[r²SCAN] SrPt2Cd4 (space group P42/mnm): highest Γ-point phonon frequency without LO–TO splitting = 160 cm⁻¹, lowest optical phonon frequency = 42 cm⁻¹, frequency of Sr vibrating in phase with its periodic images = 90 cm⁻¹
[r²SCAN] tetragonal K2ZnSnSe4 (space group I-42m): pressure dependence of the mean index of refraction d⟨n⟩/dP = 39.27 10⁻³ per GPa, maximum stress-optic constant C = 31.75 per TPa, highest AO figure of merit for longitudinal acoustic waves = 51.2 10⁻¹⁵ s³/kg
[r²SCAN] tetragonal ordered Cd0.5Zn0.5SiAs2 (space group I-4): high-frequency dielectric constant ε∞ (r2SCAN) = 11.24
[HSE] Rb4K6Tl5Cl15 (space group C2/m): computed direct band gap = 4.82 eV, computed Eg^SOC = 4.15 eV
[r²SCAN+rVV10] tetragonal Li3VS4 (space group I-42m): E_form = -1.23 eV/atom
[r²SCAN] orthorhombic RbAuTe (space group Pmma), temperature: 600, doping: 20: transport effective mass of electrons for n = 10²⁰ cm⁻³ at 600 K = 0.40 m_e, complexity factor Nv*K* at an electron doping level of 10²⁰ cm⁻³ and T = 600 K = 1.4, (S²σ)_max for electron doping along the highest-PF axis (CRTA, τ = 10 fs, T = 600 K) = 21.9 μW/(cm K²), transport effective mass of holes for p = 10²⁰ cm⁻³ at 600 K = 0.57 m_e, p-type Fermi surface complexity factor Nv*K* at 10²⁰ cm⁻³ and 600 K = 3.7, peak thermoelectric power factor (PF) for holes along the most favourable axis at 600 K with a constant relaxation time of 10 fs = 70.8 μW/(cm K²)
[HSE06+D3] chalcopyrite cadmium tin diphosphide: computed direct band gap = 1.37 eV, ρ_calc = 4.97 g/cm3, E_compound − E_competing phases = -32 meV atom⁻¹; vs expt.: band gap 1.17 eV (chalcopyrite, 298 K, direct), density 4.85 g/cm³ (chalcopyrite, 298 K, X-ray)
[r²SCAN+rVV10] rhombohedral Hg2Zn2(SO4)3 (space group R-3c): E_form = -1.34 eV/atom
[r²SCAN] rhombohedral K2Th2P3F (space group R-3m): volume = 26.6 A^3/atom
[GW (G0W0@r²SCAN)] cubic ZrIrSb (space group F-43m), start: r²SCAN: computed band gap = 1.92 eV; vs expt.: optical gap 1.9 eV (diffuse reflectance)
[r²SCAN+rVV10] rhombohedral AgScSe2 (space group R-3m): volume = 21.7 A^3/atom
[Boltzmann equation in PET-MAD, on a structure that the potential relaxed and DFT didn't] orthorhombic mercury(II) sulfate (space group Pmn21), temperature: 200: orientationally averaged κph at T = 200 K from the BTE with MLIP force constants = 1.29 W/(m·K), MLIP-BTE lattice thermal conductivity κL in the best-conducting direction at 200 K = 1.48 W/(m·K), smallest eigenvalue of κ_lat (ML potential, phonon BTE, T = 200 K) = 1.18 W/(m·K), max/min LTC anisotropy at 200 K (MLIP-BTE) = 1.25, average isotopically pure lattice thermal conductivity at 200 K (BTE, machine-learning potential) = 1.29 W/(m·K), average fractional linewidth Γ/ω at T = 200 K from the phonon BTE with an ML potential = 6.8 %